Q: What does MGGAC give for BeCaBaSb2 (Cmc21, No. 36) ((100) biaxial strain, ε = +1.6%)?
A: The calculated direct gap Eg,dir is 1.075 eV.

Q: What does PBEsol+D3 give for In2S3 (Imm2, No. 44) (-1% strain applied along the [100] axis)?
A: The calculated direct gap Eg,dir is 0.749 eV.
In experiments on unstrained In2S3 (β, tetragonal, spinel type, I41/amd), the smallest direct gap is 2.03 eV.

Q: What does HSE06 hybrid DFT give for GeTe2 (Fdd2) (+3% biaxial strain in the (001) plane)?
A: The calculated direct gap Eg,dir is 1.472 eV.

Task: estimate the Hartree-Fock result for GaInSc2N4 (Cmmm, No. 65) ((100) biaxial strain, ε = +1.2%).
Answer: calculated direct gap Eg,dir 8.614 eV

Q: What does DD-PBE0 give for ZrGeO4 (Cmmm, No. 65) ((001) biaxial strain, ε = +3%)?
A: The calculated direct gap Eg,dir is 3.434 eV.

Task: estimate the DFT (PBEsol) result for CdCaSi (F-43m, No. 216).
Answer: calculated direct gap Eg,dir 1.025 eV

Task: estimate the r2SCAN0 result for ordered InAs0.8Sb0.2 (R3m, No. 160) (at 1.5 gigapascals).
Answer: calculated direct gap Eg,dir 0.812 eV

Q: What does GW (G₀W₀@r2SCAN) give for beta-HfNBr (R-3m)?
A: The calculated direct gap Eg,dir is 3.578 eV.

Q: What does r2SCAN+D4 give for GaMg2LiS4 (I-42m, No. 121)?
A: The calculated direct gap Eg,dir is 3.902 eV.

Q: What does RS-DDH give for ZrHf2GeO8 (C222, No. 21)?
A: The calculated direct gap Eg,dir is 6.432 eV.

Q: What does GW (G₀W₀@r2SCAN) give for ordered GaP0.2As0.8 (I-4m2, No. 119)?
A: The calculated direct gap Eg,dir is 1.737 eV.
Measurements on GaP0.2As0.8 (alloy, F-43m) find a band gap of 1.67 eV (polycrystal, 1e+17 carriers per cm³, 300 K, direct, electroreflectance).

Task: estimate the r2SCAN meta-GGA result for SnIn2Te (I-42d, No. 122) (remark: doubtful: the gap is so narrow that the bands may be crossed or inverted).
Answer: calculated direct gap Eg,dir 0.017 eV

Task: estimate the HSE06 hybrid DFT result for Al4NPAs2 (I-4, No. 82).
Answer: calculated direct gap Eg,dir 1.660 eV

Q: What does HSE12 give for CdHg3S4 (P-43m) (on the lattice of MgHg3S4)?
A: The calculated direct gap Eg,dir is 1.174 eV.

Task: estimate the HSE06 hybrid DFT result for ordered Cd0.2Hg0.8Se (I-4, No. 82).
Answer: calculated direct gap Eg,dir 0.174 eV

Q: What does MS0 give for Cu3CsSSe (P3m1, No. 156)?
A: The calculated direct gap Eg,dir is 1.662 eV.

Task: estimate the RS-DDH result for Ca3BBiO3 (P63/mmc, No. 194) (lattice parameters set to Ca3BSbO3 values).
Answer: calculated direct gap Eg,dir 3.013 eV

Q: What does DFT (PBEsol) give for AgMgRbTe2 (I-4m2, No. 119)?
A: The calculated direct gap Eg,dir is 1.497 eV.

Task: estimate the HSE06 hybrid DFT result for TiO2-II ((001) biaxial strain, ε = -0.5%).
Answer: calculated direct gap Eg,dir 4.234 eV
Experiment gives unstrained TiO2 (anatase, I41/amd) a smallest direct gap of 3.5 eV.

Q: What does r2SCAN meta-GGA give for ordered Sr0.5Ca0.5F2 (Cmmm, No. 65)?
A: The calculated direct gap Eg,dir is 7.247 eV.

Q: What does HSE06 hybrid DFT give for Ba2RbO6At (R-3, No. 148)?
A: The calculated direct gap Eg,dir is 3.590 eV.

Q: What does HSE06 hybrid DFT give for GaZn2AgSe4 (I-42m, No. 121) (under uniaxial strain of +2.4% in the [110] direction, other dimensions fixed)?
A: The calculated direct gap Eg,dir is 1.682 eV, the elastic strain energy is 4.113 meV per atom and the σ (uniaxial, tension positive) is 2.235 GPa.

Q: What does HSE06 hybrid DFT give for chalcopyrite GaAgSe2 (I-42d, No. 122) (under uniaxial strain of +2.4% in the [110] direction, other dimensions fixed)?
A: The calculated direct gap Eg,dir is 1.341 eV, the elastic strain energy is 3.808 meV per atom and the σ (uniaxial, tension positive) is 1.980 GPa.
Experimentally, unstrained GaAgSe2 (chalcopyrite, I-42d) has a band gap of 1.83 eV (300 K).

Q: What does HSE06 hybrid DFT give for In2ScYN4 (P4/mmm, No. 123) ((001) biaxial strain, ε = +1.2%)?
A: The calculated direct gap Eg,dir is 1.091 eV, the elastic strain energy is 3.846 meV per atom and the average of the two in-plane principal stresses (tension taken as positive) is 3.877 GPa.

Q: What does r2SCAN+D3(BJ) give for Zn4MgS4Se (R3m, No. 160)?
A: The calculated direct gap Eg,dir is 2.229 eV.

Q: What does DFT (PBEsol) give for wurtzite ZnTe (under uniaxial strain of +4.5% in the [0001] direction, other dimensions fixed)?
A: The calculated direct gap Eg,dir is 0.923 eV.
Measurements on ZnTe (P63mc) find a band gap of 2.3 eV (nanostructure, micro-photoluminescence of single nanowires at room temperature).

Q: What does B1WC give for HgAg2SiS3Se (Cm, No. 8)?
A: The calculated direct gap Eg,dir is 1.488 eV.

Task: estimate the HSE06 hybrid DFT result for cubic HfCaF6.
Answer: calculated direct gap Eg,dir 9.497 eV

Q: What does HSE06 hybrid DFT give for Zn2CdBe3S6 (P3m1, No. 156)?
A: The calculated direct gap Eg,dir is 3.022 eV.

Task: estimate the HSE06 hybrid DFT result for TeSe3O (P1, No. 1).
Answer: calculated direct gap Eg,dir 2.307 eV

Task: estimate the mBJ result for hexagonal LiO (P63/mmc) (-0.8% biaxial strain in the (0001) plane).
Answer: calculated direct gap Eg,dir 4.776 eV
As measured, unstrained LiO (P63/mmc) has an optical gap of 3.0 eV (powder, 295 K, UV/Vis diffuse reflectance).

Q: What does HISS give for K4H3F (I4/mmm, No. 139) (at 3 gigapascals)?
A: The calculated direct gap Eg,dir is 5.378 eV.